Simulation summary

Q: What does DFT (r2SCAN) give for AgCu<sub>2</sub>SiS<sub>4</sub> (#121)?
A: The 300 K lattice-scattering resistivity in the basal plane is 84.56 uOhm cm, the phonon resistivity ρ<sub>ph</sub> parallel to c at T = 300 K is 113.6 uOhm cm, the e-ph coupling constant is 0.414 and the electron mean free path at 300 K is 2.695 nm.

Q: What does hybrid DFT (HSE06) give for A15 tungsten (-0.5% uniaxial strain along [110])?
A: The cell volume per atom is 16.0 Å³ per atom.
In the lab, unstrained W (Pm-3n) shows a volume of 16.42 Å³/atom (diffraction).

Q: What does DFT-PBEsol give for Ta6CN5 (P-31m)?
A: The lowest zone-center optical phonon frequency (negative if imaginary) is 115.0 cm^-1, the 300 K lattice-scattering resistivity in the basal plane is 25.99 uOhm cm, the phonon resistivity ρ<sub>ph</sub> parallel to c at T = 300 K is 14.56 uOhm cm, the e-ph coupling constant is 0.290 and the electron mean free path at 300 K is 8.976 nm.

Q: What does PET-OMat-S (machine-learned potential) give for InAl<sub>5</sub>P<sub>6</sub> (#146)?
A: The cell volume per atom is 21.7 Å³ per atom.

Task: estimate the WC result for Rb<sub>2</sub>CuAuO<sub>4</sub> (#38) (remark: doubtful).
Answer: direction-averaged hole mass m<sub>h</sub> (harmonic mean) 2.160 m_e

Task: estimate the DFT (r2SCAN) result for LuVO<sub>4</sub> (lutetium orthovanadate) (#63).
Answer: lowest zone-center optical phonon frequency (negative if imaginary) 71.34 cm^-1, mean clamped-ion dielectric constant 3.772 and polarization-averaged long-wavelength refractive index 1.942

Task: estimate the DFT-PBEsol result for BaCaCuAl (#160).
Answer: B<sub>0</sub> 19 GPa

Q: What does MVS give for SrZnGa<sub>2</sub>O<sub>5</sub> (#5)?
A: The direction-averaged hole mass m<sub>h</sub> (harmonic mean) is 2.184 m_e.